First-principles data

Within LAK, Fe₅B₂Si (space group I4/mcm) (-2.4% biaxial strain parallel to (001)) is found to have a net magnetic moment μ of 1.44 μB/atom. As measured, unstrained Fe5B2Si (tetragonal Cr5B3 type, I4/mcm) has a saturation moment per atom of 1.133 μB (ceramic, 5 K, SQUID magnetometry).